Calculated properties

DFT-PBE run on Cd₆HgTe₇ in No. 160 finished: energy of formation = -0.41 eV per atom
DFT (r2SCAN) run on MnZnSb₂O₇ in No. 5, under uniaxial strain of +0.8% in the [010] direction finished: volume = 14.3 Å³ per atom
rVV10 run on VSnSe₄ in No. 10, under uniaxial strain of -3% in the [010] direction finished: net moment = 0.00 μB per atom
MACE-MPA-0 (machine-learned potential) run on NbW in No. 65 finished: volume = 17.0 Å³ per atom
DFT-PBEsol run on SnSiO₄ in No. 65, [010], [100] shear strain component = +1.5% finished: mean distance to the nearest neighbour = 1.839 Å, shortest distance from Sn to its first shell of neighbours = 2.020 Å, longest distance from Sn to its first shell of neighbours = 2.079 Å
DFT-PBEsol run on TiMoN2 in P-6m2 (remark: without LO-TO splitting) finished: top optical phonon = 604 cm⁻¹
PET-OMat-S (machine-learned potential) run on CdZn₂O₃ in No. 186 finished: shear modulus (Hill average) = 33.15 GPa, Young's modulus (Hill average) = 90.48 GPa, elastic constant C11 = 151.6 GPa, elastic constant C12 = 85.30 GPa, elastic constant C13 = 86.31 GPa, elastic constant C33 = 188.4 GPa
DFT-PBEsol run on GaAlN₂ in No. 166, biaxially strained by -1% in the (0001) plane finished: lowest optical phonon at the zone centre (negative if imaginary) = 201.9 cm⁻¹, mean electronic relative permittivity = 6.215, long-wavelength refractive index (mean over directions) = 2.493, birefringence (extraordinary less ordinary index) = 0.034 [observed: Al0.5Ga0.5N (alloy, P63mc): electronic permittivity = 4.4 (film, in the basal plane, infrared ellipsometry)]
PW91 run on PbSe, sheet finished: ionization potential = 4.53 eV
DFT (LDA) run on MnFe₃ in No. 12, under uniaxial strain of +0.75% in the [100] direction finished: volume = 9.8 Å³ per atom
DFT-PBEsol run on ZrTiN₂ in No. 12, under uniaxial strain of -4.5% in the [001] direction, other dimensions fixed finished: density of states within about 0.4 eV of the Fermi level = 0.360 states/eV per atom, energy relative to the unstrained cell = 36.84 meV/atom, uniaxial stress, positive in tension = -25.62 GPa
EAM (force field) run on CuCo₂Ni in No. 139 finished: volume = 11.2 Å³ per atom
TPSS run on SnO₂ in No. 225, keeping the VO₂ lattice finished: calculated smallest direct gap = 4.835 eV [observed: SnO2 (P42/mnm): band gap = 3.6 eV (n-type)]
PBE0@PBE run on zinc-blende GaN, under uniaxial strain of +0.75% in the [001] direction finished: calculated smallest direct gap = 3.355 eV [observed: unstrained GaN (cubic, F-43m): band gap = 3.3 eV]
DFT-PBE run on Pb₂HfTiO₆ in No. 25, under uniaxial strain of +1.5% in the [010] direction finished: longest distance from Ti to its first shell of neighbours = 2.054 Å, mean transverse strain = -0.574 %
HSEsol run on sulvanite Cu₃NbS₄, under uniaxial strain of -1% in the [001] direction finished: calculated smallest direct gap = 3.137 eV
DFT-PBEsol run on ZrTi3O8 in I-42m, on the lattice of Hf3ZrO8 finished: calculated band gap = 2.04 eV
DFT-PBEsol run on hexagonal HfB₂, under uniaxial strain of -1.5% in the [0001] direction finished: lowest optical phonon at the zone centre (negative if imaginary) = 462.0 cm⁻¹
DFT-PBE run on SnO, sheet finished: ionization potential = 5.46 eV
hybrid DFT (HSE06) run on LiCuS₂ in No. 58, biaxially strained by -1.5% in the (010) plane finished: calculated band gap = 0.93 eV
hybrid DFT (HSE06) run on BaCaAsI in No. 25 finished: calculated band gap = 1.25 eV
DFT-PBE run on FeCoC₂ in No. 26 finished: net moment = 0.73 μB per atom
DFT-PBE run on HfFe2SnSb in I4mm (remark: not the ground state) finished: density of states within about 0.4 eV of the Fermi level = 0.860 states/eV per atom, largest spin moment on one atom = 2.557 μB
DFT-PBEsol run on WMoO6 in Imma, -0.5% biaxial strain in the (100) plane finished: volume = 13.8 Å³ per atom
DFT (r2SCAN) run on TiTa₂NbO₈ in No. 12 (remark: doubtful: it includes the strain energy of another functional's geometry) finished: energy of formation = -2.97 eV per atom
PET-MAD-S 1.6 (machine-learned potential) run on GeSi₇ in No. 215, ε_biax = -3.6% in the (001) plane, all other strains zero finished: lowest optical phonon at the zone centre (negative if imaginary) = 123.5 cm⁻¹
DFT-PBEsol run on AgZn₂GaO₄ in No. 10, under uniaxial strain of +1.2% in the [001] direction finished: hole mass (harmonic mean over directions) = 0.599 m_e, energy relative to the unstrained cell = 0.414 meV/atom, uniaxial stress, positive in tension = 1.236 GPa
optB88-vdW run on CuGe in No. 191 finished: volume = 17.0 Å³ per atom
MACE-MPA-0+D3(BJ) (machine-learned potential) run on LaGaBi2O6 in R3 finished: shear modulus (Hill average) = 34.32 GPa, Young's modulus (Hill average) = 93.02 GPa, elastic constant C11 = 196.0 GPa, elastic constant C12 = 130.0 GPa, elastic constant C13 = 76.62 GPa, elastic constant C33 = 102.2 GPa
DFT-PBEsol run on SnWO₅ in No. 6 finished: volume = 13.6 Å³ per atom
DFT-PBEsol run on MnFePtPd in No. 65 (remark: doubtful) finished: net moment = 1.81 μB per atom
DFT-PBEsol run on MgNiFe₄O₈ in No. 216 finished: largest spin moment on one atom = 1.133 μB